BaTiV2O8(10-10) (P-3m1, #164), 4.8 Å thick film by hybrid DFT (HSE06) → theoretical VBM–CBM gap 1.11 eV
ScFeSi(100) (P4/nmm, #129), 7.8 Å thick film by PBEsol+DMFT → theoretical VBM–CBM gap 0.00 eV
MnCoGe (Pnma), (010) surface, 7.4 Å film by r²SCAN+rVV10 → theoretical VBM–CBM gap 0.00 eV
HfZr4CN4(010) (Imm2, #44), 6.8 Å thick film by hybrid DFT (HSE06) → theoretical VBM–CBM gap 0.00 eV
Ag6Al (R-3), (0001) surface, 9.3 Å film by hybrid DFT (HSE06) → theoretical VBM–CBM gap 0.00 eV
NbPtGe (Pnma) by DFT (LDA) → theoretical VBM–CBM gap 0.00 eV [measured: band gap 0 eV (metallic, no gap)]
ordered Sc2Se1.5S1.5 (C2/m, #12) by HSE06+D3 → theoretical VBM–CBM gap 2.20 eV
Nb2MoW3Cr2N4 (I4mm) by DFT (PBEsol) → theoretical VBM–CBM gap 0.00 eV